Simulation summary

Formula; Space group; Case; Theory; Remark; Result; measured
SnSiGe; Cm; +1.6% biaxial strain in the (100) plane, other dimensions held; GFN1-xTB (tight binding); -; lowest ω_opt(Γ) (< 0 if imaginary) 50.20 cm-1; -
CaCdO2; P4/mmm; on the lattice of CaCuO2; DFT-LDA; -; calculated band gap 0.0 eV; unstrained Cd0.5Ca0.5O (alloy, Fm-3m): optical gap = 2.83 eV
Sn2Ge3Si7; P3m1; -; rSCAN; -; formation energy per atom 0.1 eV atom⁻¹; -
LaAgZn; P-6m2; -; PET-MAD-S 1.6 (machine-learned potential); -; volume per atom 24 Å³/atom; -
wurtzite InN; -; -; TPSS; -; volume per atom 16 Å³/atom; volume = 15.39 Å³/atom (diffraction)
MnBi2Te4; R-3m; -1.5% biaxial strain in the (0001) plane; DFT-LDA; -; net magnetic moment μ 0.7 μ_B/atom; -
6H-SiC; -; +1.6% biaxial strain in the (0001) plane; DFT (PBE); -; εzz (z normal to the (0001) plane) -0.311 %; -
AlIn2N3; P-3m1; -; r2SCAN meta-GGA; -; "GH 120.6 GPa; isotropic Young's modulus in the Voigt–Reuss–Hill (VRH) scheme 303.5 GPa; elastic stiffness c11 380.6 GPa; elastic stiffness c12 144.2 GPa; elastic stiffness c13 95.91 GPa"; -
Hg2MgS2Se; I-4m2; -; DFT (PBEsol); doubtful: the gap is so narrow that the bands may be inverted; electron effective mass 0.04 m0; -
ZrPtS2Se2; P2/m; -; DFT-LDA; doubtful: the gap is so narrow that the bands may be inverted; electron effective mass 0.47 m0; -
Ho2Mn9B4C2; P6/mmm; -; DFT (PBE); -; "lattice parameter a 5.232 Å; lattice constant c 8.450 Å"; -
TiTaNbN3; Imm2; +0.5% uniaxial strain along [010]; r2SCAN meta-GGA; -; "density of states N(E) averaged over approximately EF ± 0.2 eV 0.386 states/eV per atom; strain energy Es 0.501 meV per atom; σ_uniaxial (tensile > 0) 3.074 GPa"; -